{"compound": "zinc-blende GaP", "space_group": "F-43m", "system": "(110) facet, 11.5 Å thick", "method": "PBE+D3", "remark": "doubtful: it includes the strain energy of another functional's geometry", "specific surface energy [J/m2]": 1.0, "expt.": "surface energy 1.5 J/m² (single crystal, (110) face, indentation bend fracture)"}
{"compound": "GaYN₂", "space_group": "P-4m2", "system": "neutral gallium vacancy (VGa), 32 atoms per supercell", "method": "PBEsol", "remark": "doubtful: the moment doesn't fit the electron count, so bands are partly filled on this k-mesh", "total spin magnetic moment of the cell [Bohr magnetons]": 2.848, "maximum local spin moment [Bohr magnetons]": 0.241}
{"compound": "TiHfS₄", "space_group": "P3m1", "system": "indium substituting for titanium (InTi), 1 out of 4", "method": "r2SCAN+D3(BJ)", "remark": "doubtful", "total spin magnetic moment of the cell [Bohr magnetons]": 0.438, "maximum local spin moment [Bohr magnetons]": 0.035}
{"compound": "Mg3As2", "space_group": "Pn-3m", "method": "PW91", "cell volume per atom [Å3/atom]": 24, "expt.": "volume 22.70 Å³/atom (diffraction)"}
{"compound": "SnBiSbSe4", "space_group": "R3m", "system": "neutral Bi vacancy, 28-atom cell", "method": "rev-vdW-DF2", "mean radial displacement of the defect's first coordination shell (positive outward) [Å]": 0.056, "maximum atomic displacement in the host lattice [Å]": 0.209}
{"compound": "rutile CrO₂", "system": "(100) facet, 4.4 Å thick", "method": "PBEsol", "near-Fermi-level density of states (DOS, window half-width ≈ 0.2 eV) [states/eV per atom]": 0.347, "spin polarization near the Fermi level [%]": 100, "maximum local spin moment [Bohr magnetons]": 2.032}
{"compound": "Pt₃Cs₂Se₄", "space_group": "Fmmm", "method": "MS2", "remark": "doubtful: it includes the strain energy of another functional's geometry", "enthalpy of formation [eV per atom]": -0.7}
{"compound": "AuCu3-type Sn₃Y", "space_group": "Pm-3m", "system": "neutral tin interstitial (Snᵢ), 32-atom cell, Y-rich growth conditions", "method": "r2SCAN", "defect formation enthalpy ΔHf [eV]": 3.8}
{"compound": "SnPd₂Ge", "space_group": "Pmn2₁", "system": "(100) facet, 5.4 Å thick", "method": "SevenNet-0 (machine-learned potential)", "specific surface energy [J/m2]": 0.8}
{"compound": "RuZrSi", "space_group": "P-62m", "method": "PBE", "cell volume per atom [Å3/atom]": 16, "expt.": "volume 15.78 Å³/atom (diffraction)"}
{"compound": "CoNi6", "space_group": "C2/m", "system": "(100) surface, 9.9 Å film", "method": "vdW-DF", "calculated E_gap [eV]": 0.0}
{"compound": "BiYO₂Cl₂", "system": "freestanding sheet", "method": "PBE", "conduction band minimum below the vacuum level [eV]": 3.3}
{"compound": "Cu₂Na₂TeO₆", "space_group": "C2/m", "system": "nitrogen substituting for oxygen (NO) (4-fold site), 1 out of 24", "method": "PBE", "calculated widest DOS gap near the Fermi level EF [eV]": 0.329, "calculated gap between the highest occupied and lowest unoccupied levels [eV]": 0.329}
{"compound": "Ti₂ZrBa₃O₉", "space_group": "Amm2", "system": "neutral barium vacancy (VBa) (site 1 of 2), 30-atom cell, chemical potentials of the pure elements", "method": "LDA", "remark": "doubtful: it includes the strain energy of another functional's geometry", "defect formation enthalpy ΔHf [eV]": 10.1}
{"compound": "Bi₂Pb₂Sr₂AsCl₃", "space_group": "Cm", "method": "HSE06", "remark": "doubtful: it includes the strain energy of another functional's geometry", "mixing enthalpy with respect to Cm Sr₂Pb₂As₃Cl₃ and Cm Sr₂Pb₂Bi₃Cl₃ [meV per atom]": -6.590}
{"compound": "GaIn₃TeSe₃", "space_group": "P3m1", "method": "MACE-MPA-0+D3(BJ) (machine-learned potential)", "B0 [GPa]": 28}
{"compound": "Ge₂Sb₂Te₅", "space_group": "Cm", "system": "(010) facet, 6.0 Å thick", "method": "PBEsol", "conduction band minimum below the vacuum level [eV]": 3.9}
{"compound": "SnGe", "space_group": "R-3m", "system": "(0001) facet, slab thickness 7.2 Å, H-passivated", "method": "PBE", "conduction band minimum below the vacuum level [eV]": 4.6}
{"compound": "NbTaV₂O₈", "space_group": "Pm", "method": "r2SCAN+rVV10", "near-Fermi-level density of states (DOS, window half-width ≈ 0.4 eV) [states/eV per atom]": 0.354, "spin polarization near the Fermi level [%]": 70.00, "maximum local spin moment [Bohr magnetons]": 1.687}
{"compound": "marcasite FeTe₂", "space_group": "Pnnm", "system": "(110) facet, 11.9 Å thick", "method": "PBEsol", "remark": "doubtful", "workfunction [eV]": 4.8}
{"compound": "NaNCO", "space_group": "R3m", "system": "mercury substituting for sodium (HgNa), 1 out of 8", "method": "PBE", "total spin magnetic moment of the cell [Bohr magnetons]": 0.996, "maximum local spin moment [Bohr magnetons]": 0.693}
{"compound": "Hf₂S", "space_group": "P6₃/mmc", "system": "neutral hafnium vacancy (VHf), 24-atom cell, Hf-rich growth conditions", "method": "PBEsol", "defect formation enthalpy ΔHf [eV]": 3.1}
{"compound": "Nb₃Ta₂C₅", "space_group": "R-3m", "system": "bismuth substituting for tantalum (BiTa), 1 out of 8", "method": "r2SCAN", "unit cell dimension a [Å]": 3.193, "cell length c [Å]": 38.93, "average distance from the dopant site to its 6 nearest neighbors [Å]": 2.357, "relative change in mean atomic volume [%]": 2.337}
{"compound": "GaAl2", "space_group": "I4/mmm", "system": "(001) surface, 11.7 Å film", "method": "PBE+D2", "remark": "doubtful: it includes the strain energy of another functional's geometry", "specific surface energy [J/m2]": 1.2}
{"compound": "ZrMoN2", "space_group": "P-6m2", "method": "PBE", "unit cell dimension a [Å]": 3.650, "cell length c [Å]": 4.451, "mass per unit volume [g/cm^3]": 6.958, "mean NN distance [Å]": 2.107, "minimum interatomic distance [Å]": 2.107}
{"compound": "RuPdSi4", "space_group": "R-3m", "system": "neutral Si-on-Ru antisite, 24-atom cell, from the pure elements", "method": "PET-OMAD-S (machine-learned potential)", "remark": "doubtful: it relaxed to a cell whose proportions differ from the given one's by over 8%", "defect formation enthalpy ΔHf [eV]": 1.7}
{"compound": "TaNbC2", "space_group": "P-6m2", "system": "(11-20) surface, 5.5 Å film", "method": "PBEsol", "workfunction [eV]": 3.9}
{"compound": "Al₃InO₆", "space_group": "R3", "method": "PBEsol", "cell volume per atom [Å3/atom]": 9}
{"compound": "Co3Pd", "space_group": "Imm2", "system": "(100) surface, 6.4 Å film", "method": "PBEsol", "net magnetic moment μ [μ_B/atom]": 1.5}
{"compound": "Nb₂TaNa₂KO₉", "space_group": "Pm", "method": "revTPSS", "remark": "doubtful: it includes the strain energy of another functional's geometry", "mixing enthalpy with respect to Amm2 K₃TaNb₂O₉ and Amm2 Na₃TaNb₂O₉ [meV per atom]": 0.311}
{"compound": "SnVO₄", "space_group": "Cmmm", "system": "(100) facet, 9.7 Å thick", "method": "PBEsol", "remark": "doubtful", "near-Fermi-level density of states (DOS, window half-width ≈ 0.2 eV) [states/eV per atom]": 0.203, "spin polarization near the Fermi level [%]": 99.97}
{"compound": "Cd3HgZnSe5", "space_group": "Cm", "method": "r2SCAN", "unit cell dimension a [Å]": 7.402, "lattice parameter b [Å]": 21.37, "cell length c [Å]": 7.406, "mass per unit volume [g/cm^3]": 5.999, "mean NN distance [Å]": 2.567, "β (conventional cell) [°]": 109.4}